Calculated properties

* Sn3GeO8 in Immm: r²SCAN cell volume per atom 11.4 Å³/atom
* ScHf2Sn in Cmcm: r²SCAN cell volume per atom 23.3 Å³/atom
* cobalt pyrophosphate (Co2P2O7) in P21/c: r2SCAN+U cell volume per atom 10.8 Å³/atom; vs lab value: volume 10.99 Å³/atom (173 K, diffraction)
* SrY4Mg5 in P4/mmm: r²SCAN cell volume per atom 29.3 Å³/atom
* Sr5Sn3 in P63/mcm: r²SCAN cell volume per atom 38.8 Å³/atom; vs lab value: Sr5Sn3 (I4/mcm): volume 36.60 Å³/atom (diffraction)
* Ca3RhC4 in C2/m: r²SCAN cell volume per atom 16.0 Å³/atom
* Zn5Se4S in I-4: optB86b-vdW cell volume per atom 22.3 Å³/atom
* Li2Sr2Ge3 in Cmcm: r2SCAN+rVV10 cell volume per atom 23.1 Å³/atom
* chalcopyrite magnesium silicon phosphide: HSE06+D3 cell volume per atom 20.0 Å³/atom; vs lab value: volume 20.65 Å³/atom (diffraction)
* FePt2 in I4/mmm: r2SCAN+rVV10 cell volume per atom 14.2 Å³/atom
* Sr2GdCu2TaO8 in I4/mcm: r2SCAN+U cell volume per atom 12.4 Å³/atom
* LiY3Ga in Cmcm: r²SCAN cell volume per atom 29.2 Å³/atom
* lithium metaplumbate (Li2PbO3) in C2/c: HSE06 cell volume per atom 10.8 Å³/atom
* BiRhSe in P213: r²SCAN cell volume per atom 21.2 Å³/atom
* Pt3Te2 in Cmcm: r²SCAN cell volume per atom 20.0 Å³/atom
* CoCr2Se4 in C2/m: r²SCAN cell volume per atom 19.0 Å³/atom
* SnSiC2 in Pna21: r2SCAN+rVV10 cell volume per atom 12.8 Å³/atom
* Pd4In3 in R-3: r²SCAN cell volume per atom 17.1 Å³/atom
* MgCo2 in Fd-3m: r²SCAN cell volume per atom 13.2 Å³/atom
* Sc3AlB4 in Pmmm: r²SCAN cell volume per atom 12.2 Å³/atom
* ScPtIn in P-62m: r²SCAN cell volume per atom 19.4 Å³/atom
* Li4CrCl6F in R3: r2SCAN+U cell volume per atom 20.6 Å³/atom
* Ga3AlN4 in Pm: HSE06 cell volume per atom 11.1 Å³/atom
* LuSc(BO3)2 in R-3: r²SCAN cell volume per atom 10.6 Å³/atom
* V7W in Im-3m: r²SCAN cell volume per atom 13.6 Å³/atom
* bismuth manganite (BiMnO3) in C2/c: r²SCAN cell volume per atom 12.2 Å³/atom
* CuAl2-type dimolybdenum boride: r²SCAN cell volume per atom 12.2 Å³/atom; vs lab value: volume 12.15 Å³/atom (diffraction)
* RbAu4Sn4 in P42/nmc: r2SCAN+rVV10 cell volume per atom 25.1 Å³/atom
* ThIr3B2 in P6/mmm: PBEsol cell volume per atom 13.7 Å³/atom; vs lab value: volume 13.84 Å³/atom (diffraction)
* thorium tritelluride (ThTe3) in P21/m: HSE06+D3 cell volume per atom 33.0 Å³/atom
* TmRuZn in Imma: r²SCAN cell volume per atom 17.3 Å³/atom
* Nb15MoO40F in C2: r²SCAN cell volume per atom 13.9 Å³/atom